{"formula": "monoclinic CuGeS3Y", "sg": "P2_1/m", "case": "constrained to the YCuSnS3 lattice", "xc": "MS2", "theoretical band gap [eV]": 1.17}
{"formula": "monoclinic magnesium mercury zinc telluride MgHgZn2Te4", "sg": "C2", "xc": "r²SCAN-L", "theoretical band gap [eV]": 1.17}
{"formula": "monoclinic Ir8Ni3 intermetallic", "sg": "C2/m", "case": "+1.5% strain along the [001] axis, no transverse cell relaxation", "xc": "optB88-vdW", "theoretical band gap [eV]": 0.00}
{"formula": "α-O5V2", "sg": "Pmmn", "observed": "optical gap = 2.2 eV (orthorhombic, single crystal, optical absorption edge)", "xc": "HISS", "theoretical band gap [eV]": 4.08}
{"formula": "trigonal tantalum molybdenum oxide TaMo2O8", "sg": "P-3m1", "xc": "LAK", "theoretical band gap [eV]": 0.00}
{"formula": "MnFe4", "sg": "C2/m", "xc": "PBEsol+DMFT", "theoretical band gap [eV]": 0.00}
{"formula": "PbTiSe3", "sg": "Amm2", "xc": "CAM-B3LYP", "theoretical band gap [eV]": 3.31}
{"formula": "Cd2Sn2STe3", "sg": "P4mm", "xc": "hybrid DFT (HSE06)", "theoretical band gap [eV]": 0.00}
{"formula": "trigonal Ni7PtSn8 intermetallic", "sg": "P-3m1", "case": "uniaxial strain ∥ [1-100]: -1.5%", "xc": "hybrid DFT (HSE06)", "theoretical band gap [eV]": 0.00}
{"formula": "β-Mg2Si", "case": "uniaxial strain ∥ [111]: +1.6%", "observed": "unstrained Mg2Si (Fm-3m): band gap = 0.77 eV (extrapolated to 0 K)", "xc": "GW (G0W0@PBE)", "theoretical band gap [eV]": 0.55}
{"formula": "orthorhombic TaPt3 intermetallic", "sg": "Pmmn", "case": "constrained to the TaAu3 lattice", "xc": "hybrid DFT (HSE06)", "theoretical band gap [eV]": 0.00}
{"formula": "tetragonal Al2AsP", "sg": "P4/mmm", "xc": "rVV10", "theoretical band gap [eV]": 0.00}